First-principles data

DFT-PBE run on HfTiO₄ (space group P4̄m2), fixed HfZrO₄ cell finished: calculated direct band gap = 2.213 eV
B3LYP run on NaLiClI (space group R3m), external pressure of 2 GPa finished: calculated direct band gap = 4.805 eV
r²SCAN+rVV10 run on ScInN2 (space group Cm), +3.6% shear strain between [001] and [010] finished: calculated direct band gap = 1.780 eV
GW (G₀W₀@PBE) run on GaAlPAs (space group Pmm2), -2.4% uniaxial strain along [010] finished: calculated direct band gap = 1.832 eV
TPSS run on Mg3S2Se (space group I4/mmm) finished: calculated direct band gap = 3.038 eV
rVV10 run on GeS (space group Cmcm) finished: calculated direct band gap = 1.070 eV [measured: GeS (Pnma): smallest direct gap 1.6 eV (single crystal, room-temperature absorption)]
HSEsol run on BaCaTi₂O₆ (space group P4/mmm) finished: calculated direct band gap = 3.465 eV
DFT (LDA) run on cubic CsPbCl₃ finished: calculated direct band gap = 1.439 eV